DFT results

When CsCl-type CsF is calculated with HSE06, the volume per atom is 24.7 Å^3/atom. In the lab, CsF (Fm-3m) shows a volume of 27.11 Å³/atom (diffraction).
We ran r2SCAN on orthorhombic LiIO<sub>4</sub> in P2<sub>1</sub>2<sub>1</sub>2 and found that its volume per atom is 10.9 Å^3/atom. In experiments on LiIO4 (P21/c), the volume is 14.40 Å³/atom (diffraction).
When NiGaF6 in P312 is calculated with r²SCAN+U, the volume per atom is 10.7 Å^3/atom.
We ran HSE06+D3 on monoclinic BeIF in P2<sub>1</sub>/c and found that its volume per atom is 23.9 Å^3/atom.